Simulation summary

HSEsol predicts that orthorhombic MgTiGeO₅ (Amm2) (+2.4% biaxial strain in the (010) plane) has a computed E_g (direct) of 4.420 eV. r2SCAN gives a freestanding sheet of Sn₂NBr (+1.6% uniaxial strain in its plane, at right angles to a shortest lattice vector) an ionization potential (IP) of 5.57 eV. PBE gives rhombohedral ScGa₂AlO₆ (R3) (+3% biaxial strain in the (0001) plane) an atomic volume of 10.6 A^3/atom. HSE06@PBE gives defect chalcopyrite ZnGa2S4 (I-4) a computed E_g (direct) of 3.546 eV. SevenNet-l3i5 (machine-learned potential) predicts that hexagonal Zn₄InGaO₇ (P6₃/mmc) has a formation energy of -1.55 eV atom⁻¹. PBEsol gives 4H-silicon carbide (P6₃mc) (at 2 GPa) (remark: without LO-TO splitting) a highest-frequency Γ mode without LO–TO splitting of 919 cm⁻¹. As measured, SiC (3C (zinc blende), F-43m) at ambient pressure has a highest zone-centre phonon of 797.5 cm⁻¹ (292 K, FTIR reflectance). PBEsol gives rhombohedral IrNi₃Si₄ (R3) an atomic volume of 11.7 A^3/atom. PBEsol gives rhombohedral Co₂Ni₃Si₁₀ (R-3m) (-0.8% biaxial strain in the (0001) plane) a lattice strain Δd/d_0 of the (0001) planes of 0.531 %. PBEsol predicts that a sheet of ZnWO4 has an ionization potential (IP) of 7.64 eV. PBE+D3(BJ) predicts that MoCrO3S3 (Pm) (at 1.5 GPa) has a cell length a of 5.138 angstrom, a lattice constant b of 5.949 angstrom, a unit cell dimension c of 5.357 angstrom, a density of 3.271 g cm⁻³, an avg. NN distance r_NN of 1.856 angstrom and a minimum first-shell coordination distance d_min of S of 2.003 angstrom. LDA gives TaNiAl2 (I-4m2) (+1% uniaxial strain along [110]) a cell length a of 3.762 angstrom, a unit cell dimension c of 7.937 angstrom, a density of 8.680 g cm⁻³, an avg. NN distance r_NN of 2.648 angstrom, a minimum first-shell coordination distance d_min of Ni of 2.648 angstrom and a longest Ni–X distance (X = first-shell neighbor) of 2.734 angstrom. PW91 predicts that GaB2N2P (P3m1) (at 5 GPa) has a computed E_gap of 0.58 eV. PBEsol gives monoclinic FeTi₂S₂Se₂ (C2/m) (at 5 GPa) a cell length a of 12.28 angstrom, a lattice constant b of 3.319 angstrom, a unit cell dimension c of 5.724 angstrom, a density of 5.904 g cm⁻³, an avg. NN distance r_NN of 2.317 angstrom and a minimum first-shell coordination distance d_min of Se of 2.339 angstrom. vdW-DF-C09 predicts that K2NiF4-type distrontium ruthenate (+1.6% biaxial strain in the (001) plane) has a mean density of states in a window of roughly ±0.2 eV centred on E_F of 0.586 states/eV per atom and a maximum site-projected spin moment of 0.004 Bohr magnetons. HSEsol gives monoclinic ordered MoSe₁.₇₅Te₀.₂₅ (Pm) (+4.5% biaxial strain in the (001) plane, other dimensions held) a computed E_g (direct) of 1.300 eV. HSE06@PBE gives rock-salt CsCl (Fm-3m) a computed E_gap of 6.17 eV. In the lab, CsCl (CsCl type, Pm-3m) shows a band gap of 8.3 eV (mostly low-temperature values). rSCAN predicts that Cr2AlAs (P21) (-1.5% biaxial strain in the (100) plane) (remark: doubtful) has a total magnetic moment per atom of 0.07 μB per atom. LDA predicts that monoclinic ordered NiGe₀.₃₇₅Si₀.₆₂₅ (Pm) (remark: doubtful: it includes the strain energy of another functional's geometry) has a formation energy of -0.44 eV atom⁻¹. LDA gives cinnabar-type mercuric selenide (on the lattice of HgS) a hole conductivity effective mass (directional harmonic mean) of 0.551 m₀. Experimentally, unstrained HgSe (zinc blende, F-43m) has a hole mass of 0.78 m_e (single value). GFN1-xTB (tight binding) gives trigonal ordered Ge₀.₂₅Si₀.₇₅ (P3m1) (at 0.5 GPa) a computed E_g (direct) of 0.736 eV. r2SCAN+D3(BJ) predicts that orthorhombic NbWMo₂S₈ (Imm2) (+0.5% biaxial strain in the (010) plane) has a computed E_gap of 0.00 eV. r2SCAN predicts that tetragonal ordered Ge₀.₂Si₀.₈C (I-4m2) has a formation energy of -0.22 eV atom⁻¹. PBE predicts that WSe2 (R3m) (on the lattice of WS2) has a computed E_gap of 0.67 eV. Experimentally, WSe2 (phase not stated) has a band gap of 1.2 eV (indirect, bulk, p-type). LDA gives B2 YRh (Pm-3m) (-2.25% uniaxial strain along [001]) a lowest Γ-point phonon frequency excluding acoustic modes (imaginary reported as negative) of 148.6 cm⁻¹. PET-OMat-S (machine-learned potential) gives L12 ScPd₃ (Pm-3m) a Hill-averaged shear modulus G_H of 51.60 GPa, a VRH Young's modulus of 138.0 GPa, a C11 of 177.7 GPa, a C12 of 122.8 GPa, a C44 of 78.68 GPa and a Poisson's ratio from the Hill-averaged bulk and shear moduli of 0.337. optB86b-vdW gives hexagonal palladium silicide (P6₃/mmc) (at 6 GPa) a mean density of states in a window of roughly ±0.2 eV centred on E_F of 0.434 states/eV per atom. PBEsol gives hexagonal trititanium aluminide (P6₃/mmc) (+2.4% shear strain between [0001] and [1-100]) (remark: without LO-TO splitting) a highest-frequency Γ mode without LO–TO splitting of 323 cm⁻¹. PBEsol predicts that ZnCd3O4 (P-43m) has a computed E_gap of 0.00 eV. In experiments on ZnCd3O4 (alloy, Fm-3m), the optical gap is 2.8 eV. r2SCAN gives tetragonal rhodium dioxide (I4₁/amd) a mean density of states in a window of roughly ±0.2 eV centred on E_F of 0.744 states/eV per atom. r2SCAN predicts that trigonal TiTa₂C₃ (P-3m1) (on the lattice of HfTa2C3) has an avg. NN distance r_NN of 2.252 angstrom and a mean bond length between the Ti site and its 6 nearest neighbours of 2.255 angstrom. PBE gives Pd3Li (Pm-3m) a mean density of states in a window of roughly ±0.2 eV centred on E_F of 0.986 states/eV per atom, an average band velocity magnitude at E_F of 3.084 10⁵ m/s, a Hill-averaged shear modulus G_H of 41.16 GPa, a VRH Young's modulus of 111.0 GPa, a C11 of 152.3 GPa and a C12 of 106.8 GPa. PBE+U predicts that Ba2SrTi3O9 (Cm) (remark: doubtful) has a computed E_gap of 2.06 eV.